Calculated properties

We ran HISS on hafnium at the titanium position (11-fold site) in Ti6GeSi2 (P31m) (1/18 substitution) and found that its DOS within ~0.4 eV of E_F is 0.404 states/eV per atom.
When a (110)-oriented slab of Ru4CuAl5 (around 9 Å thick, {310} surface in the parent cubic setting, substitutional Ni on the outermost Ru sites) is calculated with BEEF-vdW, the work function is 4.50 eV.
When a neutral vacant rhodium site in RuRh3 (Pm-3m) (supercell size: 32 atoms) is calculated with WC, the DOS within ~0.4 eV of E_F is 1.287 states/eV per atom.
When cadmium at the titanium position (next to 9 Pd and 5 Ti) in Ti3Pd5 (P4/mmm) (dopant: Cd, 8.33%) is calculated with r2SCAN+SOC, the DOS within ~0.4 eV of E_F is 0.623 states/eV per atom.
We ran HSE06+D3(BJ) on HfPtS4 (C2/m) (remark: doubtful: it includes the strain energy of another functional's geometry) and found that its formation enthalpy is -1.15 eV/atom.
When neutral copper in an interstitial position in paraelectric SbSI (supercell size: 24 atoms) is calculated with HSE06+D3(BJ), the calculated largest E_g near the Fermi energy is 2.081 eV and the calculated HOMO-LUMO gap is 0.000 eV. In the lab, undoped SbSI (Pnma) shows a band gap of 1.9 eV (powder, room-temperature diffuse reflectance).
We ran DFT-LDA on Y2SSe2 (Immm) and found that its conduction-band effective mass is 0.40 mₑ.
When a (010)-oriented surface of ZnBi2O4 (C2/m) (5.1 Å slab) is calculated with HSE12s+SOC, the calculated E_g is 2.82 eV.
When the (100) surface of MoRu (C2) (7.0 Å film) is calculated with DFT (r2SCAN), the DOS within ~0.2 eV of E_F is 1.015 states/eV per atom.
We ran hybrid DFT (HSE06) on a neutral Mo vacancy (next to 4 Al, 2 Cu and 8 Mo) in Mo5CuAl2 (P-4m2) (32-atom cell) and found that its DOS within ~0.4 eV of E_F is 0.430 states/eV per atom.
We ran DFT (PBEsol) on a (010) film of Tl4InI5 (about 10 Å thick) and found that its electron affinity χ is 3.10 eV.
We ran DFT (PBEsol) on a (010)-oriented surface of Zr2FeSi2 (C2/m) (3.9 Å slab) and found that its surface energy per unit area is 2.56 J/m^2.
We ran DFT (r2SCAN) on a neutral vacant copper site in YCuSi (P63/mmc) (supercell size: 24 atoms) and found that its average outward movement of the atoms coordinating the defect site is 0.014 Å and its max. displacement of host atoms is 0.043 Å.
We ran SOGGA on a (10-10)-oriented surface of CoAl6Ge2 (P-62m) (17.2 Å slab) and found that its work function is 3.97 eV.
We ran HSEsol on Ba2La2SbAs (Cmcm) and found that its calculated E_g is 0.00 eV.
We ran BLYP on HfTi2C (Cmmm) (remark: doubtful: it includes the strain energy of another functional's geometry) and found that its formation enthalpy is -0.51 eV/atom.
We ran DFT (r2SCAN) on neutral antisite tin on the selenium sublattice in Sc4SnC2Se (P-6m2) (32-atom supercell, elemental reference states) and found that its defect formation enthalpy ΔH_f is 4.21 eV.
We ran PET-OMat-S (machine-learned potential) on Ba7Tl12Zn2S14 (P1) (pair in the far arrangement) (remark: doubtful: it includes the strain energy of another functional's geometry) and found that its pair binding energy (negative = bound) is -0.362 eV.
When a (100)-oriented surface of W2RuPt (I4/mmm) (3.9 Å slab) is calculated with DFT-LDA, the work function is 4.54 eV.
We ran optB86b-vdW on Pd6Cu2Ge (C2/m) (remark: doubtful: it includes the strain energy of another functional's geometry) and found that its formation enthalpy is -0.23 eV/atom.
We ran OFR2 on a neutral H interstitial in r-BN (R3m) (50-atom cell, B-rich) (remark: doubtful: it includes the strain energy of another functional's geometry) and found that its defect formation enthalpy ΔH_f is 3.15 eV.
When a two-dimensional structure of C3NH5Br (P-1) (2-layer slab) is calculated with r2SCAN+D3(BJ), the IP is 7.01 eV.
When the (100) surface of CaMnRuGe2 (I-4m2) (8.0 Å film) is calculated with DFT (r2SCAN) (remark: doubtful: it includes the strain energy of another functional's geometry), the surface energy per unit area is 1.51 J/m^2.
When a (010)-oriented surface of InGaS2 (C2/c) (11.9 Å slab) is calculated with MGGAC, the electron affinity χ is 5.34 eV.
When Ge4SeTe2S (Cm) is calculated with DFT (PBEsol), the optical transition energy (median) is 1.463 eV and the excess enthalpy over a mechanical mixture of Pm Ge4SeTe3 and Pm Ge4SeS3 is 19.85 meV atom⁻¹.
When HgGa2Te2Se2 (P1) is calculated with DFT (r2SCAN), the unit-cell parameter a is 5.980 Å, the b is 6.054 Å, the cell length c is 7.021 Å, the ρ is 6.058 g cm⁻³, the mean distance to the closest neighbouring atom is 2.531 Å and the Ga–neighbour distance averaged over the 4 closest atoms is 2.536 Å.
We ran SevenNet-0 (machine-learned potential) on aluminum at the niobium position in Nb2O5 (P-1) (1/8 substitution) and found that its energy of substitution is 3.49 eV.
When a (001)-oriented surface of B19 MoRh (19.1 Å slab) is calculated with SevenNet-l3i5 (machine-learned potential), the surface energy per unit area is 1.91 J/m^2.
When a neutral vacant magnesium site (13-fold site) in Mg6In2Ga (P-62m) (27-atom supercell, elemental reference states) is calculated with DFT (PBEsol) (remark: doubtful), the defect formation enthalpy ΔH_f is 0.82 eV.
When substitutional iron in Pt (Fm-3m) (1/27 substitution) is calculated with DFT (r2SCAN) (remark: doubtful), the DOS within ~0.4 eV of E_F is 1.213 states/eV per atom and the net spin magnetisation per cell is 11.26 μB.
When InGaAlAsSb2 (P1) is calculated with DFT (PBEsol), the threshold energy for strong absorption (10 per micrometer) is 1.484 eV, the 589 nm reflectivity is 44.16 %, the index of refraction at 589 nm is 4.194, the imaginary part of the refractive index at 589 nm is 1.750, the index of refraction at 193 nm is 0.747 and the imaginary part of the refractive index at 193 nm is 2.197.
When neutral boron in an interstitial position in Hf4Ir3Zn (I4/mmm) (supercell size: 32 atoms) is calculated with r2SCAN+SOC, the DOS within ~0.4 eV of E_F is 0.503 states/eV per atom.